How well do first-principles methods describe KNb5O13 (Pbcm)?

Volume: calculated: r2SCAN 13.57 Å³/atom | experiment: 13.42 Å³/atom (150 K, diffraction)